{"compound": "CGePbSi", "space_group": "R3m", "system": "external pressure of 4 GPa", "method": "DFT-PBEsol", "a [Å]": 3.100, "lattice parameter c [Å]": 24.59, "calculated density [g/cc]": 7.786, "mean nearest-neighbour (NN) spacing [Å]": 2.170, "shortest Si nearest-neighbour distance [Å]": 1.847, "longest Si bond length in the first coordination shell [Å]": 1.847}
{"compound": "TiS2", "space_group": "P63/mmc", "method": "rVV10", "a [Å]": 3.374, "lattice parameter c [Å]": 11.96, "calculated density [g/cc]": 3.153, "mean nearest-neighbour (NN) spacing [Å]": 2.463, "shortest Ti nearest-neighbour distance [Å]": 2.463, "longest Ti bond length in the first coordination shell [Å]": 2.463, "observed": "TiS2 (P-3m1): density = 3.22 g/cm³ (approximate)"}
{"compound": "LaSbTe", "space_group": "P4/nmm", "system": "biaxially strained by +0.8% in the (110) plane", "method": "DFT-PBE", "a [Å]": 4.435, "lattice parameter c [Å]": 9.719, "calculated density [g/cc]": 6.745, "mean nearest-neighbour (NN) spacing [Å]": 3.208, "shortest Te nearest-neighbour distance [Å]": 3.252, "longest Te bond length in the first coordination shell [Å]": 3.413, "observed": "unstrained LaSbTe (P4/nmm): a = 4.399, c = 9.566 Å (single crystal, 273 K, single-crystal X-ray diffraction)"}
{"compound": "ordered Cd₀.₅Hg₀.₅Te", "space_group": "P3m1", "method": "DFT-PBEsol", "a [Å]": 4.596, "lattice parameter c [Å]": 7.533, "calculated density [g/cc]": 6.848, "mean nearest-neighbour (NN) spacing [Å]": 2.816, "shortest Hg nearest-neighbour distance [Å]": 2.819, "longest Hg bond length in the first coordination shell [Å]": 2.825}
{"compound": "C₄Cr₃Mo₃", "space_group": "Amm2", "method": "DFT-PBE", "a [Å]": 2.916, "b [Å]": 8.228, "lattice parameter c [Å]": 8.232}
{"compound": "gamma′-Co₃Ti", "method": "DFT-PBEsol", "a [Å]": 3.556, "calculated density [g/cc]": 8.299, "mean nearest-neighbour (NN) spacing [Å]": 2.514, "observed": "a = 3.612 Å (295 K)"}
{"compound": "Co₃Fe₅", "space_group": "Cmm2", "system": "external pressure of 12 GPa", "method": "DFT-PBEsol", "a [Å]": 2.737, "b [Å]": 3.883, "lattice parameter c [Å]": 15.50, "calculated density [g/cc]": 9.191, "mean nearest-neighbour (NN) spacing [Å]": 2.370, "mean Co-site bond distance (CN = 12) [Å]": 2.494}
{"compound": "InAl2As3", "space_group": "P3m1", "method": "DFT-PBE", "a [Å]": 4.155, "lattice parameter c [Å]": 10.20, "calculated density [g/cc]": 4.287, "mean nearest-neighbour (NN) spacing [Å]": 2.507}
{"compound": "ordered Ga₂.₅Al₀.₅N₂As", "space_group": "P3m1", "method": "DFT-r2SCAN", "a [Å]": 3.432, "lattice parameter c [Å]": 17.25, "calculated density [g/cc]": 5.484, "mean nearest-neighbour (NN) spacing [Å]": 2.019}
{"compound": "Ir₂NiPtSi₄", "space_group": "Pm", "system": "biaxially strained by -1% in the (001) plane", "method": "DFT-PBEsol", "a [Å]": 5.264, "b [Å]": 3.457, "lattice parameter c [Å]": 6.039, "calculated density [g/cc]": 11.34, "mean nearest-neighbour (NN) spacing [Å]": 2.373, "shortest Si nearest-neighbour distance [Å]": 2.344}
{"compound": "ordered MnZr₀.₅Ti₀.₅O₃", "space_group": "R3", "system": "biaxially strained by +2.4% in the (0001) plane", "method": "DFT-PBEsol", "remark": "not the ground state", "a [Å]": 5.394, "lattice parameter c [Å]": 13.74, "calculated density [g/cc]": 4.965, "mean nearest-neighbour (NN) spacing [Å]": 2.017, "shortest Ti nearest-neighbour distance [Å]": 1.925, "longest Ti bond length in the first coordination shell [Å]": 2.071}
{"compound": "α-Bi2Pd", "space_group": "C2/m", "system": "started as C2/m", "method": "r²SCAN+D3(BJ)", "a [Å]": 12.73, "b [Å]": 4.268, "lattice parameter c [Å]": 5.681, "calculated density [g/cc]": 11.59, "mean nearest-neighbour (NN) spacing [Å]": 2.846, "conventional unit cell angle β [deg]": 103.2, "observed": "a = 12.75, b = 4.29, c = 5.67 Å (single crystal, single-crystal X-ray films, on the paper's own axes), density = 11.65 g/cm³ (α, X-ray density)"}
{"compound": "Ag₃Ni₂Sn₂", "space_group": "Pnma", "method": "DFT-PBE", "a [Å]": 8.225, "b [Å]": 4.501, "lattice parameter c [Å]": 13.19}
{"compound": "AlNi₂O₄", "space_group": "Fd3̄m", "method": "PBE+U", "a [Å]": 8.213}
{"compound": "AgAuF₅Li₃", "space_group": "Imm2", "method": "PBE+D3(BJ)", "a [Å]": 2.877, "b [Å]": 4.105, "lattice parameter c [Å]": 17.95, "calculated density [g/cc]": 6.590, "mean nearest-neighbour (NN) spacing [Å]": 2.032}
{"compound": "PtPdSi2", "space_group": "Pmn21", "system": "-1% uniaxial strain along [100]", "method": "DFT-PBEsol", "a [Å]": 3.524, "b [Å]": 5.565, "lattice parameter c [Å]": 5.992, "calculated density [g/cc]": 10.11, "mean nearest-neighbour (NN) spacing [Å]": 2.425, "shortest Pt nearest-neighbour distance [Å]": 2.433}
{"compound": "CoFeNi₂", "space_group": "R3̄m", "system": "biaxially strained by -0.5% in the (0001) plane", "method": "DFT-PBEsol", "a [Å]": 2.445, "lattice parameter c [Å]": 24.34, "calculated density [g/cc]": 9.177, "mean nearest-neighbour (NN) spacing [Å]": 2.445, "shortest Ni nearest-neighbour distance [Å]": 2.445, "longest Ni bond length in the first coordination shell [Å]": 2.483}
{"compound": "iron monoselenide", "space_group": "P6₃/mmc", "method": "DFT-PBEsol", "a [Å]": 3.733, "lattice parameter c [Å]": 4.908, "calculated density [g/cc]": 7.560, "mean nearest-neighbour (NN) spacing [Å]": 2.467, "observed": "a = 3.636, c = 5.946 Å (diffraction), density = 6.7 g/cm³ (hexagonal, 298 K)"}
{"compound": "ScTaO4", "space_group": "P-4m2", "system": "at 1.5 GPa", "method": "DFT-PBEsol", "a [Å]": 3.477, "lattice parameter c [Å]": 5.115, "calculated density [g/cc]": 7.784, "mean nearest-neighbour (NN) spacing [Å]": 2.014, "shortest Ta nearest-neighbour distance [Å]": 1.979, "longest Ta bond length in the first coordination shell [Å]": 1.979}
{"compound": "ordered Ge₀.₂₅Si₀.₇₅C", "space_group": "Cm", "system": "biaxially strained by +2% in the (001) plane", "method": "DFT-PBE", "a [Å]": 10.08, "b [Å]": 2.920, "lattice parameter c [Å]": 6.658, "calculated density [g/cc]": 3.624, "mean nearest-neighbour (NN) spacing [Å]": 1.820, "shortest C nearest-neighbour distance [Å]": 1.521}
{"compound": "aluminium orthovanadate", "space_group": "Cmmm", "method": "DFT-PBE", "a [Å]": 6.229, "b [Å]": 6.503, "lattice parameter c [Å]": 2.828, "calculated density [g/cc]": 4.115, "mean nearest-neighbour (NN) spacing [Å]": 1.881}
{"compound": "H2HgSnO4", "space_group": "Pmc21", "system": "+2% biaxial strain in the (001) plane", "method": "DFT-r2SCAN", "a [Å]": 3.337, "b [Å]": 5.013, "lattice parameter c [Å]": 10.82, "calculated density [g/cc]": 7.071, "mean nearest-neighbour (NN) spacing [Å]": 1.450, "shortest Hg nearest-neighbour distance [Å]": 2.282}
{"compound": "HfNbSe₄", "space_group": "P2/m", "method": "r²SCAN+D3(BJ)", "a [Å]": 6.196, "b [Å]": 3.600, "lattice parameter c [Å]": 6.267, "calculated density [g/cc]": 6.976, "mean nearest-neighbour (NN) spacing [Å]": 2.617, "conventional unit cell angle β [deg]": 90.17}
{"compound": "AgCuSn", "space_group": "I4/mmm", "system": "+2.4% uniaxial strain along [110]", "method": "DFT-PBE", "a [Å]": 4.262, "lattice parameter c [Å]": 12.70, "calculated density [g/cc]": 8.357, "mean nearest-neighbour (NN) spacing [Å]": 2.744, "shortest Sn nearest-neighbour distance [Å]": 2.802, "longest Sn bond length in the first coordination shell [Å]": 3.064}
{"compound": "rutile TiO2", "space_group": "P42/mnm", "system": "+0.5% biaxial strain in the (001) plane", "method": "DFT-PBEsol", "a [Å]": 4.617, "lattice parameter c [Å]": 2.933, "calculated density [g/cc]": 4.242, "mean nearest-neighbour (NN) spacing [Å]": 1.944, "shortest O nearest-neighbour distance [Å]": 1.944, "longest O bond length in the first coordination shell [Å]": 1.989, "observed": "unstrained TiO2 (rutile, P42/mnm): a = 4.58, c = 2.95 Å, density = 4.26 g/cm³ (white pigment)"}
{"compound": "Hf₃N₈Si₃", "space_group": "R3", "system": "+0.75% strain applied along the [0001] axis", "method": "DFT-PBE", "a [Å]": 9.229, "lattice parameter c [Å]": 6.764, "calculated density [g/cc]": 7.306, "mean nearest-neighbour (NN) spacing [Å]": 1.810, "shortest Hf nearest-neighbour distance [Å]": 1.970, "longest Hf bond length in the first coordination shell [Å]": 2.228}
{"compound": "O3-potassium chromium disulfide", "system": "AFM stacking of FM (0001) layers", "method": "DFT-r2SCAN", "a [Å]": 3.648, "lattice parameter c [Å]": 21.25, "calculated density [g/cc]": 3.157, "mean nearest-neighbour (NN) spacing [Å]": 2.617, "observed": "KCrS2 (F5_1, R-3m): a = 3.602, c = 21.15 Å"}
{"compound": "Si₄TaTi", "space_group": "P2₁/m", "method": "DFT (LDA)", "a [Å]": 6.992, "b [Å]": 3.557, "lattice parameter c [Å]": 7.019, "calculated density [g/cc]": 6.704, "mean nearest-neighbour (NN) spacing [Å]": 2.485, "conventional unit cell angle β [deg]": 104.5}
{"compound": "NbO₅Ta", "space_group": "Cmcm", "system": "external pressure of 2 GPa", "method": "DFT-PBE", "a [Å]": 7.424, "b [Å]": 9.514, "lattice parameter c [Å]": 7.454, "calculated density [g/cc]": 4.465, "mean nearest-neighbour (NN) spacing [Å]": 1.907, "shortest Ta nearest-neighbour distance [Å]": 1.879}
{"compound": "ditantalum pentoxide", "space_group": "I4/mmm", "system": "external pressure of 5 GPa", "method": "DFT-PBE", "a [Å]": 5.249, "lattice parameter c [Å]": 9.361, "calculated density [g/cc]": 5.691, "mean nearest-neighbour (NN) spacing [Å]": 1.894, "shortest O nearest-neighbour distance [Å]": 1.866, "longest O bond length in the first coordination shell [Å]": 1.915, "observed": "Ta2O5 (tetragonal (high)) at ambient pressure: density = 8.5 g/cm³"}
{"compound": "ordered Sc₀.₅In₀.₂₅Al₀.₂₅N", "space_group": "P2/m", "method": "DFT (LDA)", "a [Å]": 5.307, "b [Å]": 3.134, "lattice parameter c [Å]": 5.430, "calculated density [g/cc]": 5.618, "mean nearest-neighbour (NN) spacing [Å]": 2.161, "conventional unit cell angle β [deg]": 109.7}
{"compound": "HfS₈SnZr₂", "space_group": "I4̄", "system": "external pressure of 2 GPa", "method": "DFT-PBEsol", "a [Å]": 6.119, "lattice parameter c [Å]": 12.75, "calculated density [g/cc]": 5.121, "mean nearest-neighbour (NN) spacing [Å]": 2.469, "shortest Sn nearest-neighbour distance [Å]": 2.408, "longest Sn bond length in the first coordination shell [Å]": 2.408}